## BaHfO<sub>6</sub>SrTi [#216]
DFT-PBEsol results
theoretical minimum direct band gap: 2.342 eV

## Al<sub>2</sub>BaO<sub>6</sub>Zr [#123]
DFT-PBEsol results
orientationally averaged effective hole mass (harmonic average): 1.871 mₑ

## AlB<sub>5</sub>N<sub>6</sub> [#8], (001) biaxial strain, ε = +2.4%
GFN1-xTB (tight binding) results
remark: doubtful
orientationally averaged effective hole mass (harmonic average): 2.163 mₑ

## α-nickel sulphide [#194], shear strain of +3.6% between the [11-20] and [1-100] directions
CHGNet 0.3.0 (machine-learned potential) results
frequency of the lowest Γ-point optical mode (negative values denote imaginary frequencies): -125.0 cm-1

## AuSn<sub>2</sub> [#139], (001) biaxial strain, ε = -1.2%
DFT-PBEsol results
lattice strain Δd/d<sub>0</sub> of the (001) planes: 1.246 %

## moly disulfide, isolated sheet
DFT (r2SCAN) results
cell parameter a: 3.183 Å
average nearest-neighbor distance: 2.406 Å
geometric thickness (center to center of the outermost atoms): 3.105 Å
shortest S nearest-neighbour distance: 2.406 Å
largest S–ligand distance in the first coordination shell: 2.406 Å

## Mn<sub>2</sub>Se<sub>4</sub>Zn [#227]
DFT-PBE results
volume: 22 A^3/atom

## Pb2MgS2Se [P3m1], on the lattice of Pb2CdS2Se
DFT-PBEsol results
frequency of the lowest Γ-point optical mode (negative values denote imaginary frequencies): 46.13 cm-1

## karrooite (MgTi2O5) [Cmcm]
rigid-ion Morse (force field) results
volume: 12 A^3/atom
observed: volume 11.37 Å³/atom (diffraction)

## C40 tantalum disilicide, +3% strain applied along the [1-100] axis
DFT-PBEsol results
volume: 15 A^3/atom
observed: unstrained TaSi2 (P6422): volume 14.47 Å³/atom (diffraction)

## Ru<sub>5</sub>Ta<sub>3</sub>W<sub>2</sub> [#10], (001) biaxial strain, ε = -1%
DFT-PBE results
remark: doubtful
energy difference ΔE with respect to the unstrained lattice: 3.916 meV per atom

## Al<sub>2</sub>SSe, isolated sheet
PET-OMAD-S (machine-learned potential) results
average in-plane Young's modulus of the sheet: 72.29 N/m

## BiGe<sub>2</sub>SbSe<sub>4</sub>Te [#8], (100) biaxial strain, ε = -2.4%
DFT-PBE results
remark: doubtful
energy difference ΔE with respect to the unstrained lattice: 8.647 meV per atom

## germanium-I
rev-vdW-DF2 results
volume: 24 A^3/atom
observed: volume 22.63 Å³/atom (diffraction)

## SrHf5 [P2/m], +1.5% uniaxial strain along [010]
DFT (r2SCAN) results
cell parameter a: 6.079 Å
b-axis length: 3.227 Å
lattice parameter c: 7.807 Å
mass per unit volume: 10.68 g/cm³
average nearest-neighbor distance: 3.066 Å
shortest Sr nearest-neighbour distance: 3.227 Å

## PbS<sub>6</sub>SnTi<sub>2</sub> [#123]
DFT-PBE results
E<sub>f</sub>: -0.7 eV per atom